Crystal & Space group & Method & Remark & Result & experiment \\
\hline
orthorhombic antimony trisulfide (100) on top of α-SrTa₂O₆ (001) & - & r2SCAN+rVV10 & - & work of interfacial separation 0.644 J/m2; minimum atom–atom distance between film and substrate 2.33 Å; interface dipole potential 0.0623 eV & - \\
Nb₃Bi/a-ZrO₂ & - & DFT-r2SCAN & a learned potential made the glass; this method failed a lab check: effective work function on HfO₂ & effective work function (EWF) 4.13 eV & - \\
silver (001) in contact with indium tantalate (010) & - & r2SCAN+rVV10 & - & interfacial distance 2.09 Å & - \\
TiAl2 & I41/amd & DFT-r2SCAN & - & mass density 3.59 g cm⁻³; cohesive energy per atom 4.43 eV per atom; DOS at E_F 0.327 per eV per atom & density = 3.512 g/cm³ (X-ray density) \\
Pnma Sr2Sn(001) on Fd-3m Si(111), fit 3 & - & r2SCAN+rVV10 & - & minimum atom–atom distance between film and substrate 2.73 Å & - \\
PrRu2Ge2 & I4/mmm & DFT-r2SCAN & - & energy released on reaction with solid magnesium 0.07 eV per Mg atom; mass of Mg taken up in step 1 relative to initial sample mass 28.6 % & - \\
NaTl-type LiGa (111) on top of fcc copper (111) & - & r2SCAN+rVV10 & - & work of interfacial separation 1.80 J/m2; minimum atom–atom distance between film and substrate 2.44 Å; contact potential difference V_CPD -1.76 eV & - \\
antifluorite dirhodium phosphide (100) on top of fcc copper (100), lattice match 3 & - & r2SCAN+rVV10 & - & work of interfacial separation 4.09 J/m2; minimum atom–atom distance between film and substrate 2.53 Å; contact potential difference V_CPD 0.0205 eV & - \\
orthorhombic Sr₂PdO₃ (001) on top of orthorhombic Ag₃PSe₄ (010) & - & r2SCAN+rVV10 & - & work of interfacial separation 0.393 J/m2; minimum atom–atom distance between film and substrate 3.34 Å; interface dipole potential -1.54 eV & - \\
antimony triiodide/In2Se3-tet vdW heterojunction & - & r2SCAN+rVV10 & - & binding energy per unit area 10.5 meV/Å²; interlayer distance 3.64 Å; interface dipole energy -0.0159 eV & - \\
Sr₀.₅Pb₀.₅Zr₀.₂₅Ti₀.₇₅O₃–potassium niobate heterointerface on Sr₀.₅Pb₀.₅Zr₀.₂₅Ti₀.₇₅O₃(001) & - & a dielectric-dependent hybrid + spin-orbit coupling & - & valence band offset E_v(Sr₀.₅Pb₀.₅Zr₀.₂₅Ti₀.₇₅O₃) − E_v(KNbO₃) 0.767 eV; calculated band gap of Sr₀.₅Pb₀.₅Zr₀.₂₅Ti₀.₇₅O₃ 2.71 eV; calculated band gap of KNbO₃ 2.92 eV & - \\
1L-MoSSe (Se side down) contacted by Ti₂CCl₂ & - & r2SCAN+rVV10 & - & unrelaxed W_sep 0.303 J/m2; interlayer distance 3.29 Å; contact work function 4.62 eV; sheet-induced vacuum level shift 0.876 eV & - \\
germanium–gallium arsenide heterointerface on Ge(110) & - & HSE06 + spin-orbit coupling & this method failed a lab check: barrier for electrons & conduction band offset E_c(GaAs) − E_c(Ge) 0.00791 eV & the interface of Ge with GaAs: conduction band offset = 0.27 eV (GaAs's edge is the higher) \\
trigonal Sb₂Te (0001) on top of monoclinic strontium metasilicate (10-1) & - & r2SCAN+rVV10 & - & minimum atom–atom distance between film and substrate 2.84 Å; interface dipole potential 0.114 eV & - \\
orthorhombic scandium aluminate (100) contacted by cubic iridium (111) & - & r2SCAN+rVV10 with HSE06 band edges & this method failed a lab check: a barrier's change between two metals on one substrate & electron injection barrier 2.86 eV; hole injection barrier 3.67 eV & - \\
cadmium gallate & Pnma & DFT-HSE06 & - & calculated VBM–CBM gap 3.16 eV & CdGa2O4 (Fd-3m): band gap = 3.5 eV (powder, diffuse reflectance) \\
P-4m2 AlInP2(001) [zincblende (100)] on P4/nmm PrOBr(001) & - & r2SCAN+rVV10 with HSE06 band edges & 4f levels left out & valence band offset E_v(AlInP₂) − E_v(PrOBr) 2.45 eV; conduction band offset E_c(AlInP₂) − E_c(PrOBr) -0.738 eV & - \\
platinum (001) in contact with Ca-terminated calcium stannate (010) & - & r2SCAN+rVV10 with HSE06 band edges & - & electron injection barrier 1.31 eV & - \\
cubic barium zirconate (110) on top of cubic cadmium sulfide (110) & - & r2SCAN+rVV10 & - & work of interfacial separation 1.16 J/m2; minimum atom–atom distance between film and substrate 2.39 Å; interface dipole potential -0.830 eV & - \\
cubic scandium nitride (100) on top of hexagonal zinc oxide (10-10) & - & r2SCAN+rVV10 & - & work of interfacial separation 1.39 J/m2; minimum atom–atom distance between film and substrate 2.10 Å; interface dipole potential -1.10 eV & - \\
tetragonal mercuric iodide (001) on top of orthorhombic Cs₂P₃ (001), lattice match 2 & - & r2SCAN+rVV10 & - & work of interfacial separation 0.447 J/m2; minimum atom–atom distance between film and substrate 3.44 Å; interface dipole potential 4.37 eV & - \\
cubic calcium (100) on top of trigonal CaZn₂As₂ (10-11) & - & r2SCAN+rVV10 & - & minimum atom–atom distance between film and substrate 2.88 Å; interface dipole potential -0.640 eV & - \\
indium arsenide–In₀.₈₁₂₅Ga₀.₁₈₇₅As₀.₂₅P₀.₇₅ heterointerface on InP(001) & - & HSE06 + spin-orbit coupling & - & conduction band offset E_c(In₀.₈₁₂₅Ga₀.₁₈₇₅As₀.₂₅P₀.₇₅) − E_c(InAs) 0.388 eV; valence band offset E_v(InAs) − E_v(In₀.₈₁₂₅Ga₀.₁₈₇₅As₀.₂₅P₀.₇₅) 0.442 eV; calculated band gap of InAs 0.319 eV; calculated band gap of In₀.₈₁₂₅Ga₀.₁₈₇₅As₀.₂₅P₀.₇₅ 1.15 eV & - \\
hexagonal nickel antimonide (0001) on top of tetragonal barium peroxide (110), lattice match 4 & - & r2SCAN+rVV10 & - & minimum atom–atom distance between film and substrate 1.75 Å; interface dipole potential 3.14 eV & - \\
orthorhombic barium titanate (100) deposited on hexagonal tungsten disulfide (0001) & - & r2SCAN+rVV10 with HSE06 band edges & - & valence band offset E_v(BaTiO₃) − E_v(WS₂) -0.157 eV; conduction band offset E_c(BaTiO₃) − E_c(WS₂) 1.85 eV & - \\
fcc rhodium (100) on top of trigonal Ho₂O₂Se (01-11) & - & r2SCAN+rVV10 & - & minimum atom–atom distance between film and substrate 2.18 Å; interface dipole potential 1.42 eV & - \\
Fm-3m Au(111) on Fmmm Rb2P3(111) & - & r2SCAN+rVV10 & - & minimum atom–atom distance between film and substrate 2.46 Å; interface dipole potential 2.72 eV & - \\
cubic gallium phosphide (110) on top of monoclinic scandium disilicate (110), lattice match 2 & - & r2SCAN+rVV10 & - & work of interfacial separation 0.620 J/m2; minimum atom–atom distance between film and substrate 2.01 Å; interface dipole potential 0.509 eV & - \\
zinc-blende aluminum antimonide (110) on top of orthorhombic tantalum(V) nitride (001) & - & r2SCAN+rVV10 & - & work of interfacial separation 1.04 J/m2; minimum atom–atom distance between film and substrate 1.90 Å; interface dipole potential 1.20 eV & - \\
Fm-3m Pd(110) on Ibam Ba2ZnAs2(010) & - & r2SCAN+rVV10 & - & minimum atom–atom distance between film and substrate 2.45 Å; interface dipole potential 2.76 eV & - \\
tetragonal Si₃Ge (210) [diamond structure (310)] deposited on cubic potassium magnesium fluoride (100), lattice match 3 & - & r2SCAN+rVV10 with HSE06 band edges & - & valence band offset E_v(Si₃Ge) − E_v(KMgF₃) 5.80 eV; conduction band offset E_c(Si₃Ge) − E_c(KMgF₃) -3.17 eV & - \\
F-43m ScNiSb(110) on Fd-3m La2Hf2O7(110) & - & r2SCAN+rVV10 with HSE06 band edges & - & valence band offset E_v(ScNiSb) − E_v(La₂Hf₂O₇) 3.94 eV; conduction band offset E_c(ScNiSb) − E_c(La₂Hf₂O₇) -1.61 eV & - \\